In the lab, YAl2 (Fd-3m) shows a bulk modulus of 80 GPa.
Q: What does vdW-DF2 give for C15 YAl$_2$?
A: The bulk modulus is 76 GPa.

As measured, Bi2Te3 (R-3m) has a bulk modulus of 32.5 GPa (alpha, rhombohedral tetradymite).
Task: estimate the r2SCAN+rVV10 result for rhombohedral Bi$_2$Te$_3$.
Answer: bulk modulus 30 GPa

When TbVO4 (I41/amd) is measured, the bulk modulus is 122 GPa (zircon, powder, 300 K, high-pressure synchrotron XRD).
Task: estimate the HSE06 hybrid DFT result for tetragonal TbVO$_4$ in I4$_1$/amd.
Answer: bulk modulus 138 GPa

As measured, CuFe2S3 (Pnma) has a bulk modulus of 64 GPa (orthorhombic cubanite, powder, 300 K, XRD volume compression).
Q: What does r2SCAN+rVV10 give for cubanite (CuFe$_2$S$_3$)?
A: The bulk modulus is 73 GPa.

In the lab, CsI (Pm-3m) shows a bulk modulus of 13 GPa (cubic, 293 K, polycrystal average from single-crystal data).
Task: estimate the rVV10 result for CsCl-type CsI in Pm-3m.
Answer: bulk modulus 15 GPa

In experiments on BaTiSi3O9 (P-6c2), the bulk modulus is 117.9 GPa (benitoite, low-pressure hexagonal, single crystal, single-crystal X-ray diffraction compression).
Task: estimate the PBE+D3 result for benitoite-type BaTiSi$_3$O$_9$.
Answer: bulk modulus 113 GPa

Measurements on RbCl (Fm-3m) find a bulk modulus of 15.6 GPa (NaCl structure, 298 K, adiabatic).
Task: estimate the HSE06+D3 result for rocksalt RbCl.
Answer: bulk modulus 18 GPa

Measurements on BaF2 (Fm-3m) find a bulk modulus of 57 GPa.
Task: estimate the PET-OMAD, Reuss's bound at 300 K, on a structure that the potential relaxed and DFT didn't result for cubic BaF$_2$ in Fm$\bar{3}$m.
Answer: bulk modulus 50 GPa

When CaCO3 (R-3c) is measured, the bulk modulus is 70.2 GPa (calcite, isotropic polycrystalline average).
Q: What does rVV10, Reuss's bound, as under hydrostatic pressure give for calcite CaCO$_3$?
A: The bulk modulus is 79 GPa.

In experiments on K2Mg(CO3)2 (R-3m), the bulk modulus is 57 GPa (single crystal, synchrotron single-crystal XRD in a diamond-anvil cell).
Task: estimate the optB86b-vdW, Reuss's bound, as under hydrostatic pressure result for K2Mg(CO3)2 in R-3m.
Answer: bulk modulus 54 GPa

When LaTe (Fm-3m) is measured, the bulk modulus is 60.6 GPa.
Q: What does optB86b-vdW give for rocksalt LaTe?
A: The bulk modulus is 60 GPa.

Q: What does revPBE give for alpha-quartz-type GaAsO4 in P3121?
A: The bulk modulus is 34 GPa.

In the lab, SnS2 (P-3m1) shows a bulk modulus of 29 GPa (berndtite, single crystal, linear P-V fit to 5 GPa, static compression).
Task: estimate the HSE06+D3, Reuss's bound, as under hydrostatic pressure result for 2H-SnS$_2$.
Answer: bulk modulus 34 GPa

Q: What does r2SCAN+rVV10 give for langbeinite Tl$_2$Cd$_2$(SO$_4$)$_3$?
A: The bulk modulus is 40 GPa.

As measured, CdS (greenockite, P63mc) has a bulk modulus of 60.7 GPa (single crystal, 298 K, adiabatic, constant electric field).
Q: What does r2SCAN0 give for zincblende CdS in F$\bar{4}$3m?
A: The bulk modulus is 64 GPa.

In experiments on Cu6Sn5 (C2/c), the bulk modulus is 84.4 GPa (ultrasonic pulse-echo).
Q: What does BLYP give for η′-Cu$_6$Sn$_5$?
A: The bulk modulus is 60 GPa.